α-GeS, +2.4% biaxial strain in the (100) plane | revPBE | hole effective mass (harmonic mean over directions): 0.537 m₀; vs lab value: unstrained GeS (orthorhombic layered, Pnma): hole mass 2.44 m_e (along c, 77 K, ARPES)
ordered GeS0.75Se1.25 [C2], -1% biaxial strain in the (001) plane | r2SCAN meta-GGA (remark: doubtful) | hole effective mass (harmonic mean over directions): 1.655 m₀
MgZn6O7 [Imm2], +2% biaxial strain in the (001) plane | r²SCAN+D4 | hole effective mass (harmonic mean over directions): 0.679 m₀
CsTlCl3 [Fm-3m], -1% biaxial strain in the (001) plane | DFT (PBE) | hole effective mass (harmonic mean over directions): 0.563 m₀
Ca2Ta2O7 [Fd-3m] | DFT (PBE) | hole effective mass (harmonic mean over directions): 1.662 m₀
Sn4PbSTe4 [R3m] | r2SCAN meta-GGA | hole effective mass (harmonic mean over directions): 0.159 m₀
SnZnO2 [P4mm] | DFT (PBEsol) | hole effective mass (harmonic mean over directions): 1.489 m₀
CsRbLi4Cl6 [C2/m], +1% biaxial strain in the (001) plane | DFT-LDA | hole effective mass (harmonic mean over directions): 1.228 m₀